| compound | symmetry | case | method | remark | result | observed |
|---|---|---|---|---|---|---|
| Pb2HfTiO6 (lead hafnium titanium oxide) | Fm-3m | -1.5% biaxial strain in the (001) plane | PET-MAD-S 1.6+D3(BJ) (machine-learned potential) | - | atomic volume 13 Å³/atom | - |
| Gd2TlSi3 (gadolinium thallium silicide) | Fddd | - | PBE+U | - | net magnetic moment μ 0.0 Bohr magnetons per atom | - |
| CdSrAsBr | Pmm2 | - | DFT (PBEsol) | - | frequency of the lowest Γ-point optical mode (negative values denote imaginary frequencies) 38.30 cm-1 | - |
| Ga3AlN4 (gallium aluminum nitride) | R-3m | - | r2SCAN+D3(BJ) | doubtful | hole eff. mass (directional harmonic avg.) 0.714 m₀ | - |
| LuPt5 | P6/mmm | - | PET-OMat-S (machine-learned potential) | - | frequency of the lowest Γ-point optical mode (negative values denote imaginary frequencies) -33.37 cm-1 | - |
| WTi2V2C5 (tungsten titanium vanadium carbide) | R3m | - | DFT (PBE) | - | E_f -0.5 eV per atom | - |
| Mn2Sb2O5 | P-3m1 | - | SCAN | - | calculated bandgap energy 0.0 eV | - |
| NbAl | Cmmm | - | DFT (PBEsol) | - | near-Fermi-level density of states (DOS, window half-width ≈ 0.2 eV) 0.450 states/eV per atom | - |
| Sn3SiGe2O12 | P2 | - | MACE-MPA-0 (machine-learned potential) | - | atomic volume 17 Å³/atom | - |
| RuNbO4 (ruthenium niobium oxide) | Cmmm | -2.4% biaxial strain in the (001) plane | DFT (PBE) | - | maximum distance from Ru to its first-shell neighbors 2.019 angstrom; strain perpendicular to the (001) plane 3.175 % | - |
| PbLi2SiO4 | P3121 | - | MACE-MPA-0 (machine-learned potential) | - | E_f -2.3 eV per atom | - |
| Zn5S3Te2 | I4/mmm | on the lattice of Sn5S3Te2 | RPBE | doubtful: a control may not isolate what it is meant to, or may not be quite as described | near-Fermi-level density of states (DOS, window half-width ≈ 0.2 eV) 0.195 states/eV per atom | - |
| ZrAl intermetallic | P4/mmm | -0.8% uniaxial strain along [001] | DFT-LDA | - | atomic volume 18 Å³/atom | - |
| MgZn2O3 (magnesium zinc oxide) | P-3m1 | at 9 GPa | PBE+D4 | - | atomic volume 9 Å³/atom | - |
| MnBaPAs | I4/mmm | - | DFT (PBEsol) | doubtful | near-Fermi-level density of states (DOS, window half-width ≈ 0.2 eV) 0.384 states/eV per atom | - |
| Sn3S2Se | P-3m1 | on the lattice of Cd3S2Se | r2SCAN meta-GGA | - | incompressibility 111 GPa | - |
| ZrSnS4 (zirconium tin sulfide) | P2/m | - | PBE+D3(BJ) | - | atomic volume 22 Å³/atom | - |
| BP (boron monophosphide) | - | nanosheet | DFT-LDA | - | frequency of the lowest Γ-point optical mode (negative values denote imaginary frequencies) 304.3 cm-1 | - |
| cubic perovskite CsCdF3 | Pm-3m | +1.2% shear strain between [001] and [110] | DFT (PBEsol) | - | calculated bandgap energy 3.1 eV | - |
| Ru3Ir intermetallic | Pmm2 | - | DFT-LDA | - | near-Fermi-level density of states (DOS, window half-width ≈ 0.2 eV) 0.796 states/eV per atom | - |
| SnGeSiN4 | Cm | - | mBJ | - | calculated bandgap energy 2.3 eV | - |
| PdPb2 intermetallic | I4/mcm | at 1 GPa | EAM (force field) | doubtful: it relaxed to a cell whose proportions differ from the given one's by over 8% | atomic volume 25 Å³/atom | PdPb2 (I4/mcm) at ambient pressure: volume = 22.95 Å³/atom (diffraction) |
| Ni3GeSi2 | P21/m | - | PET-OMat-S (machine-learned potential) | - | incompressibility 157 GPa | - |
| Sr2NbTiO6 (strontium niobium titanium oxide) | P4/mmm | - | DFT (PBEsol) | - | cell parameter a 3.963 angstrom; cell parameter along the c axis 7.916 angstrom; crystal density 5.502 g/cm³; average nearest-neighbour interatomic distance 2.124 angstrom; minimum distance from Ti to its nearest neighbors 1.966 angstrom; maximum distance from Ti to its first-shell neighbors 1.982 angstrom | - |